Computed values

Experiment gives Zn2GeO4 (R-3) a = 14.233, c = 9.526 Å (undoped, XRD Rietveld refinement). Experiment gives unstrained Zn2GeO4 (hexagonal, R-3) a density of 4.82 g/cm³. willemite-type Zn₂GeO₄ (uniaxial strain ∥ [0001]: -3%) was studied in HSE, where its unit-cell edge length a equals 14.43 Å, its c equals 9.265 Å, its D_calc equals 4.783 g/cm^3, its average distance from each atom to its closest neighbor equals 1.802 Å, its minimum distance from Zn to its nearest neighbors equals 1.935 Å and its maximum first-shell Zn–neighbour separation r_max equals 1.980 Å. rhombohedral AlGa₆N₃As₄ (R3m, #160) was studied in r²SCAN (remark: doubtful: it includes the strain energy of another functional's geometry), where its formation energy equals 0.01 eV atom⁻¹. Within r²SCAN, monoclinic Cr₂Sc₂CSi₂ (C2/m, #12) (uniaxial strain ∥ [001]: +2%) is found to have a density of states within about 0.2 eV of the Fermi energy of 0.348 states/eV per atom, a strain energy per atom of 2.910 meV per atom and a longitudinal stress in uniaxial tension (+) or compression (−) of 3.303 GPa. Within r²SCAN, rhombohedral MoTi₃C₄ (R-3m, #166) is found to have a formation energy of -0.82 eV atom⁻¹. In experiments on YPO4 (I41/amd), the optical gap is 8.55 eV (powder, 7 K, exciton peak in VUV luminescence excitation spectrum). hexagonal YPO₄ (P6₂22, #180) was studied in DD-RSH-CAM, where its computed electronic band gap equals 9.26 eV. orthorhombic Au₆LuY (Pmm2, #25) was studied in PET-OMat-S (machine-learned potential), where its atomic volume equals 19.7 A^3/atom. Within GGA-PBEsol, Nb4W5 (C2/m) is found to have a computed electronic band gap of 0.00 eV. As measured, MnGe (P213) has an ordered moment of 1.81 μB (for Mn, in a model of a helix of constant moment, at 1.8 K, by neutron diffraction, on a powder). Within DFT-LDA, B20 MnGe (ferromagnetic alignment) is found to have a density of states within about 0.2 eV of the Fermi energy of 0.982 states/eV per atom, a spin polarization around the Fermi energy of -18.38 % and a largest single-site spin moment (m_max) of 1.076 Bohr magnetons. monoclinic NbBi₂KO₆ (C2/m, #12) was studied in HSE, where its computed direct gap Eg,dir equals 4.284 eV. cubic NbGaBa₂O₆ (Fm-3m, #225) was studied in WC, where its computed direct gap Eg,dir equals 3.405 eV. Within N12-SX, rhombohedral WTiCSi (R3m, #160) is found to have a computed electronic band gap of 0.00 eV. Pt5Co2Sn (I4/mmm) was studied in r²SCAN, where its net spin moment equals 0.63 μB/atom. Pb4SSe3 (Cmmm) was studied in DFT-LDA, where its atomic volume equals 26.7 A^3/atom. Within DFT-LDA, orthorhombic Al₂Ga₂AsSb₃ (Fmm2, #42) (ordered Amm2 structure) (remark: doubtful: it includes the strain energy of another functional's geometry) is found to have a relative energy vs. Pmm2 ordering of -2.974 meV per atom. Within r²SCAN, Si5Ge4Sn (Imm2) (remark: doubtful: the gap is so narrow that the bands may be inverted) is found to have a mh* (harmonic average over directions) of 0.152 mₑ. Within PET-OMat-S (machine-learned potential), monoclinic PdIr₂CoGe₄ (Pm, #6) is found to have an incompressibility of 155 GPa. Within HSEsol, orthorhombic InPd₄Sn (Cmmm, #65) is found to have an atomic volume of 16.1 A^3/atom. tetragonal ZnLa₂Si (P4/mmm, #123) was studied in SevenNet-0 (machine-learned potential), where its incompressibility equals 50 GPa. monoclinic BiLaSrBaO₆ (Cm, #8) was studied in r²SCAN, where its optical transition energy (median) equals 7.828 eV. Within r²SCAN, SiGe7 (P-4m2) (+3% uniaxial strain along [001]) is found to have a unit-cell edge length a of 3.959 Å, a c of 11.60 Å, a D_calc of 4.900 g/cm^3, an average distance from each atom to its closest neighbor of 2.448 Å, a minimum distance from Ge to its nearest neighbors of 2.426 Å and a maximum first-shell Ge–neighbour separation r_max of 2.466 Å. tetragonal ZnPt₃Sc₄ (P4/mmm, #123) (-0.8% biaxial strain parallel to (001)) was studied in SG4 (remark: doubtful), where its strain energy per atom equals 1.474 meV per atom. orthorhombic Ag₃Pt₃Ru₂ (Pmm2, #25) was studied in r²SCAN, where its net spin moment equals 0.67 μB/atom. Within r²SCAN, lithium niobite (NbLiO₂) is found to have a mh* (harmonic average over directions) of 0.660 mₑ. Within TASK, rhombohedral Bi₂RuKO₆ (R3, #146) is found to have a largest single-site spin moment (m_max) of 2.048 Bohr magnetons. Within r²SCAN, tetragonal Zn₂NiIr₂OsTa₂ (P-4m2, #115) (remark: doubtful: it relaxed to a cell whose proportions differ from the given one's by over 8%) is found to have a formation energy of -0.44 eV atom⁻¹. Within GGA-PBEsol, cubic CoRb₂F₆ (Fm-3m, #225) (-3.6% uniaxial deformation along [001], cell otherwise fixed) is found to have a net spin moment of 0.11 μB/atom. monoclinic Fe₅Si (C2/m, #12) (ferromagnetic order) was studied in GGA-PBEsol, where its density of states within about 0.2 eV of the Fermi energy equals 0.803 states/eV per atom, its spin polarization around the Fermi energy equals 16.55 % and its largest single-site spin moment (m_max) equals 2.225 Bohr magnetons. Within HSE, cubic HgBaKSb (F-43m, #216) is found to have a computed electronic band gap of 1.26 eV. monoclinic Y₆AsP₄Bi (C2/m, #12) was studied in r²SCAN, where its formation energy equals -1.71 eV atom⁻¹. Within DFT-LDA, monoclinic Au₂BaAs₂ (P2₁/m, #11) (remark: doubtful: it includes the strain energy of another functional's geometry) is found to have a formation energy of -0.59 eV atom⁻¹. Sr2NiPtO6 (P-3m1) was studied in r²SCAN, where its average electron effective mass equals 1.23 mₑ. tetragonal Nb₂NiLaO₇I (P4/mmm, #123) was studied in HSE, where its computed electronic band gap equals 0.00 eV.